Calculated properties

Formula & Symmetry & Case & Theory & Remark & Result & measured \\
\hline
GeSi₄ & R3m & +1% (101̄0) biaxial strain & DFT-PBEsol & doubtful: the gap is so narrow that the bands may be inverted & harmonic mean of the directional hole effective masses 0.184 m_e & - \\
Cr2CGe MAX phase & P63/mmc & - & DFT-PBE & - & average volume per atom 11.2 Å3/atom & - \\
TiWRuCu & P4mm & - & DFT (LDA) & doubtful: it includes the strain energy of another functional's geometry & formation enthalpy 0.04 eV per atom & - \\
RuCo₂NiSi₄ & R3̄m & ε_[112̄0] = -1.2%, uniaxial & DFT-PBE & - & near-Fermi-level density of states (DOS, window half-width ≈ 0.2 eV) 0.388 states/eV per atom; ΔE vs. the undeformed cell 0.839 meV per atom; uniaxial stress (tension positive) -1.918 GPa & - \\
TiTaSi₄ & Amm2 & +0.75% (001) biaxial strain & DFT-PBEsol & - & average volume per atom 14.4 Å3/atom & - \\
SnSe & - & sheet & DFT-PBEsol & - & EA 3.49 eV & - \\
Pb₃ZrTi₂O₉ & P4mm & ε_[001] = -1%, uniaxial & DFT (LDA) & - & lattice constant a 3.940 Å; cell length c 12.24 Å; crystallographic density Dx 8.325 g cm⁻³; mean distance to the closest neighbouring atom 2.040 Å; shortest bond length from O to its first coordination sphere 1.773 Å; longest O–neighbour distance in the first coordination sphere 2.130 Å & - \\
CaLaAg₄Ge₄ & C2/m & - & DFT-r2SCAN & doubtful: it includes the strain energy of another functional's geometry & formation enthalpy -0.41 eV per atom & - \\
Ge₂Si & P3m1 & - & GFN1-xTB (tight binding) & - & compression modulus 74 GPa & - \\
Ba₂TiSnO₆ & P4/mmm & - & PBEsol+U & - & average volume per atom 13.6 Å3/atom & - \\
MnFeAs & P-62m & -2% biaxial strain in the (0001) plane & DFT-PBEsol & - & lattice constant a 6.081 Å; cell length c 3.469 Å; crystallographic density Dx 8.328 g cm⁻³; mean distance to the closest neighbouring atom 2.373 Å; shortest bond length from As to its first coordination sphere 2.314 Å; longest As–neighbour distance in the first coordination sphere 2.528 Å & unstrained MnFeAs (P-62m): a = 6.263, c = 3.544 Å (diffraction) \\
Na₂H₄NiSe₂O₁₀ & P1̄ & - & DFT-PBEsol & - & net magnetic moment μ 0.11 Bohr magnetons per atom & - \\